Simulation summary

rocksalt cadmium monosulfide / rev-vdW-DF2 / mean atomic volume: 20.9 A^3/atom; vs observed: CdS (F-43m): volume = 24.81 Å³/atom (diffraction)